DFT results

chalcopyrite CdGeP2 (I-42d) | PBE0 | electronic permittivity: 9.58 [observed: electronic permittivity 9.85 (chalcopyrite)]
GaP, geometry: r2SCAN | r2SCAN with independent particles and HSE06's gap | electronic permittivity: 8.84 [observed: electronic permittivity 9.1 (optical dielectric constant)]
3C-SiC (F-43m, #216) | B3LYP | electronic permittivity: 6.19 [observed: electronic permittivity 6.38 (3C, 298 K)]
RbCoF3 (Pm-3m), on the r2SCAN+U structure | r2SCAN+U with independent particles and HSE06's gap | electronic permittivity: 2.37 [observed: electronic permittivity 2.18 (infrared reflectivity fit)]